When a (100)-oriented surface of SrSnP (space group P4/nmm) (10.8 Å slab) is calculated with r2SCAN, the work function is 3.58 eV. When half-Heusler NiMnSb is calculated with LDA (remark: doubtful: it includes the strain energy of another functional's geometry), the ΔH_f is 0.03 eV/atom. When a neutral O vacancy (6-fold site) in Na2Zn2O3 (space group P21/c) (28-atom cell) is calculated with r2SCAN, the maximum host-atom displacement is 0.554 angstrom. We ran PBEsol on a magnesium-for-manganese substitution (Mg_Mn) in MnTiO₃-II (sublattice concentration 1/8) and found that its total spin moment per cell is 5 Bohr magnetons and its largest atomic spin magnetic moment is 4.193 Bohr magnetons. When a sheet of 1T-TiTe₂ (4L) is calculated with PBE+D3(BJ), the ⟨d_NN⟩ is 2.750 angstrom, the thickness between the outermost atoms is 22.77 angstrom and the mean interlayer d-spacing is 6.421 angstrom. When ordered InSb₀.₇₅As₀.₂₅ (space group P4̄3m) is calculated with PBE (remark: doubtful), the largest normal-mode wavenumber at the simulation cell's Brillouin-zone center is 176.8 cm-1. We ran r2SCAN+rVV10 on a neutral hafnium antisite on the titanium site (Hf_Ti) (site 1 of 2) in ordered Hf₀.₂₅Ti₀.₅Zr₀.₂₅S₂ (space group P2/m) (24-atom supercell, elemental reference states) (remark: doubtful: it includes the strain energy of another functional's geometry) and found that its formation energy E_f is -0.83 eV. When SnSi₅Ge₆ (space group P3m1) is calculated with HSE06, the calculated maximum bandgap in the neighbourhood of the Fermi energy is 0.343 eV and the calculated gap between the highest occupied and lowest unoccupied levels is 0.343 eV. We ran PET-OMat-S (machine-learned potential) on ScInGaN3 (space group P3m1) and found that its ΔH_f is -0.54 eV/atom. We ran PBE on Ca2Sn (space group P63/mmc) and found that its density is 3.624 g/cc, its ⟨d_NN⟩ is 3.281 angstrom, its length of lattice vector a is 5.410 angstrom, its lattice parameter c is 7.189 angstrom and its mean nearest-neighbour (NN) distance of calcium for a coordination number of 11 is 3.537 angstrom. Measurements on Ca2Sn (Pnma) find a density of 3.47 g/cm³ (single crystal, 273 K). When the (001) surface of ZnSnO3 (space group C2/m) (18.0 Å film) is calculated with optB88-vdW, the IP is 7.71 eV. When a (001)-oriented surface of PdNi (space group C2/m) (8.6 Å slab) is calculated with PBEsol, the calculated band-gap energy is 0.00 eV. We ran PBEsol on ordered KTa₀.₅Nb₀.₅O₃ (space group R3m) (remark: doubtful: it includes the strain energy of another functional's geometry) and found that its ΔH_f is -2.66 eV/atom. We ran PBE+D3(BJ) on BiSb3Te6 (space group Cm) and found that its length of lattice vector a is 20.12 angstrom, its unit cell dimension b is 4.303 angstrom, its lattice parameter c is 7.456 angstrom, its density is 6.949 g/cc, its ⟨d_NN⟩ is 3.034 angstrom and its cell angle beta (conventional cell) is 97.15 °. We ran SCAN on a (010)-oriented surface of Ga₂AlPAs₂ (space group Imm2) (6.0 Å slab) and found that its IP is 5.39 eV. We ran LDA on ordered PbS₀.₅Se₀.₅ (space group P4mm) (remark: doubtful: the gap is so narrow that the bands may be crossed or inverted) and found that its calculated direct band gap is 0.133 eV. Measurements on PbS0.5Se0.5 (alloy, Fm-3m) find a band gap of 0.33 eV (300 K).